At the HSE06@PBE level, WMoS4 [Pm] shows a theoretical lowest direct bandgap of 2.093 eV. When Mo0.5W0.5S2 (alloy, P63/mmc) is measured, the smallest direct gap is 1.86 eV (300 K, A exciton transition energy, exciton binding not added).

According to DFT-PBE, a two-dimensional (2D) nanosheet of SnVSe3S (+0.8% biaxial strain in its plane) has a work function φ of 5.47 eV.

At the SCAN level, Al6NbTi [Cmmm] shows a volume of 15.7 Å³ per atom.

According to MACE-MPA-0 (machine-learned potential), ordered PbS0.5Se0.5 [P2_1/m] (-2.4% uniaxial strain along [001]) has a strain energy of 2.020 meV per atom and an axial stress under uniaxial loading (tensile positive) of -0.908 GPa.

According to DFT-PBE, PbSi9 [I-4] has an electron effective mass m* of 0.27 m_0.

According to DFT-PBEsol, Al3Cu2Ru5 [P2/m] has a density of states within about 0.2 eV of the Fermi energy of 1.045 states/eV per atom.

According to PET-OMat-S (machine-learned potential), a sheet of HfTe2 (+1% biaxial strain in its plane) has a lowest ω_opt(Γ) (< 0 if imaginary) of 57.38 cm⁻¹.

At the DFT-PBE level, NbTaSe5 [Pm] (on the lattice of TaNbS5) shows a theoretical band gap Eg of 0.00 eV.

At the PW91 level, NbFePb2O6 [Fm-3m] (at 5 GPa) shows a density of states within about 0.2 eV of the Fermi energy of 0.254 states/eV per atom, a spin polarization P close to the Fermi level of 7.92 % and a maximum local spin moment of 3.679 Bohr magnetons. In the lab, PbFe0.5Nb0.5O3 (alloy, rhombohedral perovskite, R3) at ambient pressure shows an ordered moment of 0.8 μB (polycrystal, for Fe, 77 K, neutron diffraction).

At the DFT-PBEsol level, CuSrBaO3 [Imm2] (-0.75% biaxial strain in the (001) plane) shows a density of states within about 0.2 eV of the Fermi energy of 0.120 states/eV per atom, a strain energy of 1.112 meV per atom and a direction-averaged in-plane stress σip (positive for tension) of -1.362 GPa.

According to LAK, WGePbO6 [P2] (on the lattice of ZrGePbO6) (remark: doubtful) has a mh* (harmonic average over directions) of 1.865 m_0.

According to DFT-PBE, In4AlP5 [R3m] (+2.4% biaxial strain in the (10-10) plane, other dimensions held) has a mh* (harmonic average over directions) of 0.118 m_0, a strain energy of 12.86 meV per atom and a direction-averaged in-plane stress σip (positive for tension) of 3.264 GPa.

At the PET-OMAD-S (machine-learned potential) level, zinc-blende CdS (-1.5% biaxial strain in the (110) plane) shows a volume of 24.4 Å³ per atom. In the lab, unstrained CdS (F-43m) shows a volume of 24.81 Å³/atom (diffraction).

At the PBE+D3(BJ) level, trigonal Se [P3_221] (-3.6% biaxial strain in the (10-10) plane, other dimensions held) shows a nearest-neighbor distance averaged over all atoms of 2.439 Å, a shortest Se nearest-neighbour distance of 2.435 Å and a largest Se–ligand distance in the first coordination shell of 2.446 Å.

At the LAK level, VTiS4 [P-3m1] shows a density of states within about 0.2 eV of the Fermi energy of 0.198 states/eV per atom, a spin polarization P close to the Fermi level of 56.05 % and a maximum local spin moment of 1.145 Bohr magnetons.

According to PBEsol0, zinc-blende AlAs [F-43m] (+1.5% biaxial strain in the (001) plane) has a theoretical band gap Eg of 2.54 eV. As measured, unstrained AlAs (F-43m) has a band gap of 2.16 eV.

According to EAM (force field), Al4WTi [Amm2] has a volume of 17.0 Å³ per atom.

According to DFT-PBEsol, PbCdTe2 [R-3m] (+0.75% biaxial strain in the (0001) plane) has a theoretical band gap Eg of 0.00 eV.

According to PET-OMat-S (machine-learned potential), Ga2Al3P2As3 [Cm] (+3.6% biaxial strain in the (001) plane, other dimensions held) has a strain energy of 27.25 meV per atom and a direction-averaged in-plane stress σip (positive for tension) of 5.011 GPa.

At the DFT-PBE level, SiO2 [Fd-3m] (-1% biaxial strain in the (110) plane) shows a ρ of 1.944 g/cm³, a nearest-neighbor distance averaged over all atoms of 1.608 Å, a shortest Si nearest-neighbour distance of 1.606 Å, a largest Si–ligand distance in the first coordination shell of 1.613 Å and a strain perpendicular to the (110) plane of 0.869 %. Experiment gives unstrained SiO2 (β-cristobalite (high), Fd-3m) a density of 2.2 g/cm³ (high-temperature phase).

At the HSEsol level, NiBr2 [P-3m1] shows a theoretical band gap Eg of 3.06 eV. When NiBr2 (R-3m) is measured, the band gap is 3.5 eV (single crystal, 100 K, photoconductivity).

According to DFT-PBEsol, ZrS2 [P2_1/c] (+2.4% biaxial strain in the (001) plane, other dimensions held) has a mh* (harmonic average over directions) of 0.470 m_0, a strain energy of 13.33 meV per atom and a direction-averaged in-plane stress σip (positive for tension) of 4.411 GPa.

According to r²SCAN+rVV10, As [Imma] (at 2 GPa) (remark: doubtful: it includes the strain energy of another functional's geometry) has an enthalpy difference with respect to the Cmce structure of -23.55 meV per atom.

According to DFT-PBEsol, NbHfPb2O6 [P4/mmm] has a formation energy from the elements of -2.34 eV/atom.

At the DFT (LDA) level, TaNbBi2 [Imm2] (remark: doubtful) shows an isotropic shear modulus μ (Hill approximation) of 54.12 GPa, a Hill Young's modulus EH of 142.9 GPa, a Poisson's ratio (Voigt–Reuss–Hill average) of 0.320, a polycrystalline longitudinal sound velocity of 3.953 km/s, a transverse wave speed cT in a polycrystalline solid of 2.034 km/s and an elastic Debye temperature θD of 242.2 K.

According to DFT-PBE, rutile ZnF2 (+1.6% biaxial strain in the (001) plane) has a theoretical lowest direct bandgap of 3.504 eV. As measured, unstrained ZnF2 (P42/mnm) has a band gap of 7.0 eV.

At the DFT-PBE level, Pb2FeTaO6 [Fm-3m] (at 4 GPa) shows a maximum local spin moment of 3.983 Bohr magnetons. Measurements on Pb2FeTaO6 (alloy, R3m) at ambient pressure find an ordered moment of 3.08 μB (for Fe, 10 K, neutron powder diffraction).

According to HSE06@PBE, HfZrGe4Si2O16 [C2/m] (-0.75% biaxial strain in the (001) plane) has a theoretical band gap Eg of 3.72 eV.

According to DFT-PBEsol, Sn4BNS2 [P-3m1] has a theoretical band gap Eg of 0.00 eV.

According to RPBE, HfGe [F-43m] has a theoretical band gap Eg of 0.28 eV. As measured, HfGe (Pnma) has a band gap of 0 eV (metallic, no gap).

According to PBE+U, VPd2O4 [P4_2/mbc] has a formation energy from the elements of -1.19 eV/atom.

At the LDA (VWN) level, Fe2LaGe2 [I4/mmm] shows a density of states within about 0.2 eV of the Fermi energy of 0.780 states/eV per atom.